Computed values

Compound  Symmetry  System  Theory  Remark  Result  measured
LiS2O2Cl  Imm2  -  PBEsol+D3  -  directionally averaged hole effective mass (harmonic mean) 1.345 m0  -
TaNb3P4  Cc  Cc order with 50% unlike pairs  DFT-PBE  -  configurational energy (C2 ordering taken as zero) 0.115 meV/atom  -
CoPtNi2Si4  Pm  -  DFT (LDA)  doubtful: it includes the strain energy of another functional's geometry  formation energy per atom -0.6 eV/atom  -
CdCuSSe  R3m  -  DFT-PBEsol  -  atomic volume 18 Å³ per atom  -
MgZnSe2  P3m1  -  DFT-PBEsol  -  directionally averaged hole effective mass (harmonic mean) 0.333 m0  -
silver carbonate  C2/m  -  PW91  doubtful  directionally averaged hole effective mass (harmonic mean) 1.368 m0  -
InGaP2  P3m1  -  hybrid DFT (HSE06)  -  calculated lowest direct band-gap energy E_dir 1.512 eV  Ga0.5In0.5P (alloy, F-43m): band gap 1.85 eV (direct)
Li2BaMgP2O8  P-3  -  revPBE+D3(BJ)  doubtful: it includes the strain energy of another functional's geometry  formation energy per atom -2.6 eV/atom  -
Pb2HfSnO6  P4mm  -  DFT-PBEsol  -  directionally averaged hole effective mass (harmonic mean) 0.650 m0  -
Ba3Al2In2  Immm  -  PET-MAD-S 1.6 (machine-learned potential)  -  bulk modulus K 27 GPa  -
SnGe3Se4  Pm  +2% uniaxial strain along [100], other dimensions held  rev-vdW-DF2  -  conduction-band effective mass 0.38 m0  -
RhCu3  Cmme  -  vdW-DF  -  density of states N(E) averaged over approximately EF ± 0.2 eV 0.770 states/eV per atom  -
Ga2AlAs3  Imm2  +1.6% uniaxial strain along [010]  PBE+D3  -  directionally averaged hole effective mass (harmonic mean) 0.110 m0; strain energy per atom 1.947 meV/atom; uniaxial stress (tension positive) 1.659 GPa  -
Sb3GaSe4Te2  -  free-standing 2D crystal  DFT-PBE  -  a 4.123 Å; length of lattice vector b 6.667 Å; mean nearest-neighbour distance 2.679 Å; thickness between the outermost atoms 8.094 Å; distance from gallium to the closest atom in its first coordination shell 2.426 Å; longest Ga–neighbour distance in the first coordination sphere 3.718 Å  -
In2Ga2AlSb5  Imm2  +3% biaxial strain in the (001) plane  DFT-PBE  -  average in-plane stress (tensile positive) 1.774 GPa  -
Hf2CN  C2/m  C2/m order  DFT-PBE  -  density of states N(E) averaged over approximately EF ± 0.4 eV 0.301 states/eV per atom  -
Re3Mn3Sn2  Pm  -  DFT-PBE  doubtful  formation energy per atom 0.3 eV/atom  -
Si2GeSn  R3m  -0.5% uniaxial strain along [0001]  GFN1-xTB (tight binding)  -  strain energy per atom 0.225 meV/atom; uniaxial stress (tension positive) -0.594 GPa  -
CdFePBr  -  free-standing 2D crystal  DFT (LDA)  not the ground state; doubtful  work function Φ 5.5 eV  -
GaAlNSb  R3m  -  DFT (LDA)  -  atomic volume 18 Å³ per atom  -
barium aluminum tantalate  P4/mmm  -  DFT-PBE  doubtful  conduction-band effective mass 0.43 m0  -
TeMo3O12  Pm  -  DFT (LDA)  doubtful  density of states N(E) averaged over approximately EF ± 0.4 eV 0.096 states/eV per atom  -
AuAgIn6  R-3m  on the lattice of AuAgTl6  DFT-PBE  doubtful  density of states N(E) averaged over approximately EF ± 0.2 eV 0.429 states/eV per atom  -
zinc germanium nitride  R-3m  -  DFT-PBEsol  -  directionally averaged hole effective mass (harmonic mean) 0.621 m0; Hill shear modulus 101.0 GPa; Young's modulus (Voigt–Reuss–Hill average) 262.0 GPa; c11 443.9 GPa; c12 129.5 GPa  -
Cd2Zn3S4Se  R3m  at 1.5 GPa  r2SCAN+rVV10  -  directionally averaged hole effective mass (harmonic mean) 0.367 m0  -
rutile SnO2  P42/mnm  +0.8% biaxial strain in the (001) plane  MACE-MPA-0 (machine-learned potential)  -  atomic volume 13 Å³ per atom  unstrained SnO2 (P42/mnm): volume 11.92 Å³/atom (diffraction)
rhodium(III) oxide  R-3c  -  PET-OMat-S (machine-learned potential)  without LO-TO splitting  highest-frequency Γ mode without LO–TO splitting 595 cm^-1  -
Nb2WMoS6Se2  -  free-standing 2D crystal, +0.75% biaxial strain in its plane  DFT-PBEsol  -  density of states N(E) averaged over approximately EF ± 0.2 eV 0.532 states/eV per atom; strain energy per atom 1.491 meV/atom; mean normal membrane stress (tension positive) 1.109 N/m  -
CaNiOS  Pmmm  -  DFT-PBEsol  -  total magnetic moment per atom 0.2 μB per atom  -
Na2TaNbO6  Fm-3m  -  revPBE  -  calculated lowest direct band-gap energy E_dir 2.001 eV  -
Ti4SeS7  -  free-standing 2D crystal, +0.75% uniaxial strain along a shortest lattice vector  DFT (LDA)  doubtful: the cells may differ in a second way, such as a distortion that only some of them made, so their differences needn't come from the stated change  strain energy per atom 0.268 meV/atom; uniaxial membrane stress (negative in compression) 0.555 N/m  -
AlBNAs  P-6m2  at 1.5 GPa  PET-OMAD-S+D3(BJ) (machine-learned potential)  without LO-TO splitting  highest-frequency Γ mode without LO–TO splitting 959 cm^-1  -